First-principles data

Pt₉Re (P6̄m2) was studied in DFT (LDA), where its unit cell dimension a equals 2.728 angstrom, its lattice parameter c equals 22.81 angstrom, its theoretical density equals 21.93 g/cm^3, its mean NN distance equals 2.705 angstrom, its shortest Pt–X distance (X in the first shell) equals 2.650 angstrom and its distance from platinum to the furthest atom in its first coordination sphere equals 2.812 angstrom.

AlTi₆SiC₄ (P6̄m2) was studied in SCAN, where its average DOS within approximately ±0.4 eV of the Fermi level equals 0.294 states/eV per atom.

Ga₃InO₆ (Cm) (ε_biax = +0.5% in the (001) plane) was studied in GFN1-xTB (tight binding), where its strain energy equals 0.436 meV per atom and its average in-plane stress (tensile positive) equals 1.166 GPa.

Within DFT-PBE, AlGa₂ScO₆ (R3) is found to have a conduction-band effective mass of 0.35 m_0.

Within DFT-PBEsol, NbTi₃N₄ (Pm3̄m) is found to have a V/N of 10 A^3/atom.

Within rev-vdW-DF2, MoW₃Se₈ (Pmm2) (ε_biax = +1.5% in the (010) plane) (remark: doubtful) is found to have a conduction-band effective mass of 0.76 m_0.

MgCdSn2O6 (R3) (+1% biaxial strain in the (0001) plane) was studied in HSE06@PBE, where its theoretical VBM–CBM gap equals 3.2 eV.

VHf₇ (P6̄m2) was studied in DFT-PBEsol (remark: doubtful), where its average DOS within approximately ±0.2 eV of the Fermi level equals 1.209 states/eV per atom.

Y₂MgGeO₆ (P4/mmm) (fixed MgLa₂GeO₆ cell) was studied in DFT-r2SCAN, where its theoretical E_g (direct) equals 3.405 eV.

Within HSE06@PBE, MoO3 (Pna21) (+0.75% shear strain between [001] and [010]) is found to have a theoretical VBM–CBM gap of 3.2 eV. Experiment gives unstrained MoO3 (orthorhombic alpha-MoO3, Pnma) a band gap of 3.2 eV.

InCu₄Fe₃ (Pmmm) was studied in DFT-PBEsol, where its N(E_F) equals 0.842 states/eV per atom, its spin polarization around the Fermi energy equals -69.41 % and its highest spin moment of any atom equals 2.520 μB.

RuCuAl4 (I422) was studied in DFT-PBE, where its formation energy per atom equals -0.3 eV/atom.

TiVGe4 (F222) (-2.4% biaxial strain in the (001) plane) was studied in RPBE, where its average DOS within approximately ±0.2 eV of the Fermi level equals 0.378 states/eV per atom.

Within DFT-PBEsol, ScYSi₂O₇ (C2) (fixed YLuSi₂O₇ cell) is found to have a theoretical VBM–CBM gap of 4.5 eV.

GaInTe₂ (P6̄m2) was studied in RPBE+D3 (remark: doubtful: it includes the strain energy of another functional's geometry), where its formation energy per atom equals -0.4 eV/atom.

Within GLLB-SC, PtK₂SeS (Pmmm) (ε_biax = -2.4% in the (001) plane) is found to have a theoretical E_g (direct) of 2.483 eV.

Within MACE-MPA-0+D3(BJ) (machine-learned potential), BiSb3S6 (Cm) is found to have a compression modulus of 31 GPa.

silicon(IV) oxide (I4̄m2) was studied in DFT-PBEsol, where its conduction-band effective mass equals 0.63 m_0. In experiments on SiO2 (amorphous), the electron mass is 0.5 m_e (film, tunnelling effective mass, thermally grown thin oxide, Fowler-Nordheim tunnelling).

LiNbO3-type manganese metatitanate (at 8 gigapascals) was studied in PBE+U, where its net magnetic moment μ equals 0.0 μ_B/atom.

Within DFT-r2SCAN, Al₂NP (R3m) (under uniaxial strain of -0.8% in the [11̄00] direction) is found to have a V/N of 15 A^3/atom.

Within SevenNet-0 (machine-learned potential), wurtzite CdSe (P63mc) (remark: doubtful: it includes the strain energy of another functional's geometry) is found to have a formation energy per atom of -0.6 eV/atom. In experiments on it, the formation enthalpy is -140 kJ/mol (298 K, thermochemical tables).

Within SevenNet-l3i5 (machine-learned potential), Hf₂SrBaS₆ (P6̄m2) (remark: without LO-TO splitting) is found to have a maximum zone-center phonon frequency (no LO-TO splitting) of 370 1/cm.

Within PET-MAD-S 1.6 (machine-learned potential), Sn₃Ge₄Si₃ (Cm) (ε_biax = +1% in the (112̄0) plane) is found to have a strain energy of 2.026 meV per atom and an average in-plane stress (tensile positive) of 1.227 GPa.

Os₂In₂O₇ (Fd3̄m) was studied in DFT-HSE06, where its net magnetic moment μ equals 0.4 μ_B/atom.